Calculated properties

Crystal & Symmetry & System & Functional & Remark & Result & observed \\
\hline
CuPtAl$_{2}$ intermetallic & Pmmm & - & LDA & - & volume per atom 13.4 Å3/atom & - \\
NbW$_{2}$MoC$_{4}$ (niobium tungsten molybdenum carbide) & Cmm2 & - & r2SCAN & - & near-Fermi-level density of states (DOS, window half-width ≈ 0.2 eV) 0.356 states/eV per atom & - \\
GeSnTeSe & Cm & - & vdW-DF-cx & - & average electron effective mass 0.16 m0 & - \\
NbV3Ni4 & I4mm & - & RPA@r²SCAN & - & ΔH$_{mix}$ relative to NbNi (P4/nmm) and VNi (P4/nmm) 26.18 meV/atom & - \\
W$_{2}$RuIr intermetallic & I4/mmm & - & optB88-vdW & - & formation energy from the elements -0.14 eV per atom & - \\
HfTiMoCu intermetallic & F$\bar{4}$3m & - & r2SCAN & - & intrinsic resistivity at 300 K 19.3 μΩ-cm & - \\
Si & Ia-3 & -2.4% biaxial strain in the (001) plane, other dimensions held & r2SCAN & - & calculated band gap 0.00 eV & unstrained Si (Ia-3): band gap 0.03 eV (far-infrared transmission) \\
Li$_{2}$CuVS$_{3}$Se & Cm & - & HSEsol & - & S-wave velocity of the polycrystalline material 1.836 km s⁻¹; θ$_{D}$^el 211.8 K & - \\
α-PbO2-type tin(IV) oxide & Pbcn & +1.6% equibiaxial strain in (001) & HSE06 & - & calculated band gap 2.93 eV & SnO2 (Pbcn): band gap 3.74 eV (film, optical transmission) \\
Li$_{3}$Sc$_{3}$Ag$_{3}$Al$_{2}$Ga & Imm2 & - & Hartree-Fock+SOC & - & volume per atom 18.5 Å3/atom & - \\
CsInW2O8 & P-3m1 & - & PBEsol & - & static relative permittivity 6.2 & - \\
LiAuH$_{2}$ (lithium gold hydride) & R$\bar{3}$m & ε_[11$\bar{2}$0] = -1%, uniaxial & r2SCAN & - & lowest optical-branch frequency at the BZ center (negative for an imaginary mode) 223.0 cm⁻¹ & - \\
Ag$_{2}$Ni$_{3}$In intermetallic & R$\bar{3}$m & - & PBEsol & - & second-order elastic constant C$_{33}$ 187.5 GPa; second-order elastic constant C$_{44}$ 46.21 GPa; direction-averaged Drude plasma frequency 3.922 eV; ħω_p,ab 4.035 eV; bare c-axis plasma frequency ω$_{p}$,c 3.686 eV; ρ$_{0λ}$ averaged over transport directions 11.12 10⁻¹⁶ Ω m² & - \\
Pb$_{4}$CGe$_{3}$ & P3m1 & - & LDA & - & near-Fermi-level density of states (DOS, window half-width ≈ 0.2 eV) 0.315 states/eV per atom; arithmetic mean of the Voigt and Reuss shear moduli 14.51 GPa; E$_{VRH}$ 39.42 GPa; second-order elastic constant C$_{11}$ 71.61 GPa; second-order elastic constant C$_{12}$ 39.36 GPa; second-order elastic constant C$_{13}$ 27.76 GPa & - \\
TiV intermetallic & P2$_{1}$/m & - & r2SCAN & - & calculated band gap 0.00 eV & - \\
Lu$_{3}$RhNi$_{2}$ intermetallic & P4/mmm & - & SevenNet-l3i5 (machine-learned potential) & without LO-TO splitting & top zone-centre optical mode 140 cm⁻¹ & - \\
Sr3AsIBr2 & P4/mmm & - & PET-MAD-S 1.6 (machine-learned potential) & - & compression modulus 32 GPa & - \\
Pt$_{3}$Ag intermetallic & I4/mmm & - & PBEsol & - & intrinsic resistivity at 300 K 17.6 μΩ-cm & - \\
silicon monotelluride & Cmc2$_{1}$ & - & PET-OMAD-S+D3(BJ) (machine-learned potential) & doubtful: it relaxed to a cell whose proportions differ from the given one's by over 8% & lowest optical-branch frequency at the BZ center (negative for an imaginary mode) 64.23 cm⁻¹ & - \\
KIrSe2 & R-3m & - & PBEsol & - & hole eff. mass (directional harmonic avg.) 0.798 m0; arithmetic mean of the Voigt and Reuss shear moduli 34.33 GPa; E$_{VRH}$ 86.92 GPa; second-order elastic constant C$_{11}$ 151.3 GPa; second-order elastic constant C$_{12}$ 45.22 GPa & - \\
Cs3RbTe2 & P-4m2 & at 0.5 GPa & HSEsol & - & calculated band gap 2.49 eV & - \\
WAu$_{3}$ intermetallic & P6$_{3}$/mmc & - & PET-OMat-S (machine-learned potential) & without LO-TO splitting & top zone-centre optical mode 157 cm⁻¹ & - \\
Cu$_{4}$ZrS$_{4}$ (copper zirconium sulfide) & I$\bar{4}$2m & -0.8% equibiaxial strain in (110) & MACE-MPA-0 (machine-learned potential) & - & E$_{strain}$ 1.026 meV/atom; average in-plane stress (σ$_{xx}$ + σ$_{yy}$)/2 (tensile > 0) -1.121 GPa & - \\
RuCoPbO6 & P312 & at 8 GPa & PBEsol & doubtful; without LO-TO splitting & top zone-centre optical mode 671 cm⁻¹ & - \\